According to hybrid DFT (HSE06), Ca2HgNP (P4/mmm) has a DOS within ~0.2 eV of E_F of 0.077 states/eV per atom, a G_Hill of 46.81 GPa, a Young's modulus (Voigt–Reuss–Hill average) of 115.9 GPa, an elastic constant C11 of 138.0 GPa, an elastic constant C12 of 29.45 GPa and an elastic constant C13 of 43.61 GPa.
At the optPBE-vdW level, cubic MgPtCuGa (F-43m, cubic) shows an elastic constant C44 of 58.23 GPa and a Voigt-Reuss-Hill Poisson ratio ν_VRH of 0.406.
At the DFT-PBEsol level, cubic ZrPt3 shows a volume per atom of 16.0 Å³ per atom. When it is measured, the volume is 15.88 Å³/atom (diffraction).
According to OFR2, Co2NiSi3P6 (C2) (+2.4% biaxial strain in the (010) plane) has a DOS within ~0.4 eV of E_F of 0.493 states/eV per atom, a ΔE vs. the undeformed cell of 8.372 meV per atom and a ⟨σ_∥⟩ (tension positive) of 3.486 GPa.
At the DFT-PBEsol level, rhombohedral In4Si3GeO14 (R-3m, rhombohedral) shows a m_e* of 0.26 m0.
According to DFT (r2SCAN), trigonal Mg3Cd2ZnSe6 (P3m1, trigonal) has an enthalpy of formation of -1.12 eV/atom.
According to DFT (LDA), orthorhombic CdBe3S3Se (Pmm2, orthorhombic) (-1.5% uniaxial strain along [100]) has a volume per atom of 16.5 Å³ per atom.
At the rVV10 level, MoTiSe2Te2 (P2/m) shows a crystal density of 6.282 g/cm^3, a nearest-neighbor distance averaged over all atoms of 2.651 Å, a unit-cell parameter a of 6.169 Å, a unit-cell edge length b of 3.569 Å, a unit-cell parameter c of 6.696 Å and a ∠(a, c) of the conventional cell of 93.23 degrees.
At the DFT (LDA) level, wurtzite AlN (P6_3mc, hexagonal) (-0.8% biaxial strain in the (11-20) plane) shows a ΔE vs. the undeformed cell of 1.684 meV per atom and a ⟨σ_∥⟩ (tension positive) of -3.323 GPa.
According to rVV10, trigonal InSiTe3 (P-31m, trigonal) (-1.6% uniaxial strain along [1-100]) has a volume per atom of 32.0 Å³ per atom.
According to DFT (r2SCAN), Pt5Pd3 (R-3m) has a unit-cell parameter a of 5.539 Å, a unit-cell parameter c of 13.65 Å, a crystal density of 17.79 g/cm^3 and a nearest-neighbor distance averaged over all atoms of 2.770 Å.
According to hybrid DFT (HSE06), tetragonal LaPdGe2Si (I4mm, tetragonal) (+2% biaxial strain in the (100) plane, other dimensions held) (remark: doubtful) has a ΔE vs. the undeformed cell of 10.99 meV per atom.
According to PET-OMat-S (machine-learned potential), Cs2NaGaBr6 (Fm-3m) has a volume per atom of 34.6 Å³ per atom.
According to DFT-PBEsol, tetragonal CaLaS2 (P4/mmm, tetragonal) has a bulk modulus of 76 GPa.
According to rVV10, TiVS4 (P2/m) has a net magnetization of 0.17 Bohr magnetons per atom.
At the hybrid DFT (HSE06) level, trigonal BaZnO2 (P3_121, trigonal) shows a lowest Γ-point phonon frequency excluding acoustic modes (imaginary reported as negative) of 70.83 1/cm.
At the DFT-PBEsol level, MgHfIrAl (F-43m) shows a volume per atom of 16.1 Å³ per atom.
According to DFT-PBEsol, monoclinic WZrSi2 (P2_1/m, monoclinic) has a DOS within ~0.2 eV of E_F of 0.414 states/eV per atom, a G_Hill of 102.0 GPa, a Young's modulus (Voigt–Reuss–Hill average) of 258.9 GPa, a Voigt-Reuss-Hill Poisson ratio ν_VRH of 0.270, a polycrystalline P-wave velocity of 6.053 km s⁻¹ and a transverse sound velocity v_t of the polycrystalline aggregate of 3.399 km s⁻¹.
According to DFT-PBEsol, orthorhombic Na2AlInH8 (Amm2, orthorhombic) has an enthalpy of formation of -0.05 eV/atom.
According to r2SCANh, SiTe2 (I-42d) (-1.6% uniaxial strain along [001]) has a theoretical E_gap of 1.82 eV.
According to hybrid DFT (HSE06), SrW2O6 (C2/m) (-1.5% biaxial strain in the (001) plane, other dimensions held) (remark: without LO-TO splitting) has a highest Γ-point phonon frequency of 810 1/cm.
At the MACE-MPA-0 (machine-learned potential) level, hexagonal Y3NiIn2Al3 (P-62m, hexagonal) shows an enthalpy of formation of -0.52 eV/atom.
According to AM05, rhombohedral Sc2SiSe (R-3m, rhombohedral) has a volume per atom of 19.8 Å³ per atom.
According to DFT (LDA), hexagonal TaNb2N3 (P-62c, hexagonal) has a volume per atom of 11.2 Å³ per atom.